Simulation summary

crystal & space group & system & functional & remark & result & experiment \\
\hline
Pt3SeS3Te2 & P3m1 & - & rev-vdW-DF2 & - & formation energy per atom -0.37 eV atom⁻¹ & - \\
ilmenite-type zinc metastannate & R-3 & +1.5% shear strain between [11-20] and [0001] & r2SCAN meta-GGA & - & mean nearest-neighbor separation 2.032 Å; shortest bond length from O to its first coordination sphere 2.025 Å; longest O–neighbour distance in the first coordination sphere 2.321 Å & - \\
lanthanum tin bismuth oxide (LaSn2BiO6) & R-3 & +1.5% uniaxial strain along [11-20] & PET-OMAD-S (machine-learned potential) & - & energy difference ΔE with respect to the unstrained lattice 0.398 meV/atom; σ_uniaxial (tensile > 0) 0.727 GPa & - \\
LaLiCdAs2 & P3m1 & - & DSH & - & calculated minimum direct energy gap 1.619 eV & - \\
Sr2TaNbN2O4 & P4cc & - & MACE-MPA-0 (machine-learned potential) & - & polycrystalline transverse sound velocity 3.645 km/s; θD^el 504.2 K & - \\
intermetallic Pd3Pt2Fe3 & R-3m & on the lattice of Co3Pt2Fe3 & PBEsol+DMFT & - & largest screened d-shell local moment in the paramagnetic phase 2.626 μB; largest equal-time local magnetic moment of any d shell 2.828 μB & - \\
Pb2Cr3As2O2 & I-4m2 & -3% biaxial strain in the (001) plane, other dimensions held & HSE06 hybrid DFT & - & D(E) averaged from about 0.2 eV below to about 0.2 eV above EF 0.275 states/eV per atom; spin polarization near the Fermi level 42.46 %; highest spin moment of any atom 3.609 μB; energy difference ΔE with respect to the unstrained lattice 24.50 meV/atom; average in-plane stress (tensile positive) -8.064 GPa & - \\
Cu2MgSiSSe3 & Cm & - & PET-OMat-S (machine-learned potential) & without LO-TO splitting & maximum zone-center phonon frequency (no LO-TO splitting) 442 cm-1 & - \\
intermetallic LiNbPt2 & P4/mmm & +2% biaxial strain in the (001) plane & r2SCAN meta-GGA & - & length of lattice vector a 2.935 Å; length of lattice vector c 6.809 Å; theoretical density 13.87 g/cm3; mean nearest-neighbor separation 2.637 Å; shortest bond length from Li to its first coordination sphere 2.586 Å; longest Li–neighbour distance in the first coordination sphere 2.935 Å & - \\
V4InC2As & P-6m2 & - & PET-OMat-S (machine-learned potential) & - & lowest Γ-point phonon frequency excluding acoustic modes (imaginary reported as negative) 80.82 cm-1 & - \\
intermetallic MoIrAu & P21/m & - & MACE-MPA-0 (machine-learned potential) & - & K0 253 GPa & - \\
intermetallic FeMnNi3 & Imm2 & - & DFT (PBEsol) & - & theoretical density 8.846 g/cm3; mean nearest-neighbor separation 2.454 Å; length of lattice vector a 2.479 Å; lattice constant b 3.462 Å; length of lattice vector c 12.55 Å; average distance from the Mn site to its 12 nearest neighbors 2.485 Å & - \\
cubic BaFeO3 & Pm-3m & - & PBEsol+DMFT & - & largest screened d-shell local moment in the paramagnetic phase 3.811 μB; largest equal-time local magnetic moment of any d shell 3.967 μB & - \\
BaCa2ZnSi2O8 & P-3m1 & - & HSE06 hybrid DFT & - & calculated band gap 6.36 eV & - \\
intermetallic HfIr5In4 & P4/mmm & - & LAK & - & D(E) averaged from about 0.2 eV below to about 0.2 eV above EF 0.253 states/eV per atom & - \\
VTe2 & P63mc & +1.5% biaxial strain in the (0001) plane & rev-vdW-DF2 & doubtful: the average over energy may be far from the value at the Fermi level itself, and can even change the other way & D(E) averaged from about 0.2 eV below to about 0.2 eV above EF 0.724 states/eV per atom & - \\
HgGe2SnSe4 & Cmmm & - & rMS-RPBEl & - & D(E) averaged from about 0.2 eV below to about 0.2 eV above EF 0.210 states/eV per atom & - \\
magnesium cadmium zinc oxide (MgCd2Zn2O5) & C2221 & - & HSE06 hybrid DFT & - & reflectivity at 589 nm 15.52 %; index of refraction at 589 nm 2.297; Im(ñ) at 589 nm 0.072; index of refraction at 193 nm 1.864; Im(ñ) at 193 nm 0.440 & - \\
intermetallic Ta3AgAu2Zn6 & Cmmm & - & r2SCAN meta-GGA & - & theoretical density 12.69 g/cm3; mean nearest-neighbor separation 2.759 Å; length of lattice vector a 4.063 Å; lattice constant b 12.12 Å; length of lattice vector c 7.634 Å; average distance from the Ag site to its 12 nearest neighbors 2.785 Å & - \\
tantalum pentoxide & C2/m & +1.2% uniaxial strain along [100] & DD-r2SCANH & - & calculated band gap 5.79 eV & unstrained Ta2O5 (Amm2): band gap = 4.0 eV (powder, diffuse reflectance) \\
calcium tin magnesium selenide (Ca2SnMg2Se5) & I4mm & - & DFT (PBEsol) & - & formation energy per atom -1.36 eV atom⁻¹ & - \\
titanium vanadium molybdenum carbide (Ti3VMoC5) & Cm & - & DFT (PBEsol) & - & D(E) averaged from about 0.2 eV below to about 0.2 eV above EF 0.329 states/eV per atom & - \\
chromium sulfide (Cr7S8) & C2/m & - & MACE-MPA-0 (machine-learned potential) & not the ground state & lowest Γ-point phonon frequency excluding acoustic modes (imaginary reported as negative) 78.71 cm-1 & - \\
RuPtAgAl & F-43m & - & r2SCAN+SOC & - & net magnetic moment μ 0.26 μB per atom & - \\